{"formula": "HfNbC2", "sg": "P-6m2", "xc": "PBEsol", "remark": "doubtful: two programs disagree under PBEsol; without LO-TO splitting", "highest Γ-point phonon frequency [1/cm]": 680}
{"formula": "Y₄AsS₃", "sg": "I4/mmm, no. 139", "xc": "PBEsol", "bulk modulus B0 [GPa]": 97}
{"formula": "TiAuAl intermetallic", "sg": "F4̄3m, no. 216", "xc": "rSCAN", "ΔEf [eV atom⁻¹]": -0.50}
{"formula": "Ti3TaIn2", "sg": "P4/mmm", "case": "at 10 GPa", "xc": "LAK", "DOS near EF (about ±0.2 eV) [states/eV per atom]": 0.556}
{"formula": "TiPd5Zn", "sg": "P4/mmm", "xc": "PBEsol", "volume per atom [Å3/atom]": 15.1}
{"formula": "YLiSTe", "sg": "R-3m", "xc": "LDA", "volume per atom [Å3/atom]": 23.5}
{"formula": "ordered Mo₀.₂₅W₀.₇₅", "sg": "Immm, no. 71", "xc": "r²SCAN", "wavenumber of the lowest-lying optical phonon at the Brillouin zone centre (negative if imaginary) [1/cm]": 129.3}
{"formula": "L10 CuPd", "measured": "CuPd (Pm-3m): volume = 13.34 Å³/atom (diffraction)", "xc": "MEAM (force field)", "volume per atom [Å3/atom]": 12.7}
{"formula": "Al₅P₂As₂Bi", "sg": "R3m, no. 160", "xc": "PBEsol", "remark": "without LO-TO splitting", "highest Γ-point phonon frequency [1/cm]": 427}
{"formula": "CH₄", "sg": "I4̄3m, no. 217", "case": "pressure: 1 GPa", "xc": "DD-r2SCANH", "calculated min. direct gap [eV]": 12.70}
{"formula": "YScGa intermetallic", "sg": "P4/nmm, no. 129", "xc": "PBEsol", "bulk modulus B0 [GPa]": 66}
{"formula": "AlRhPdZn intermetallic", "sg": "F4̄3m, no. 216", "xc": "WC", "wavenumber of the lowest-lying optical phonon at the Brillouin zone centre (negative if imaginary) [1/cm]": 160.3}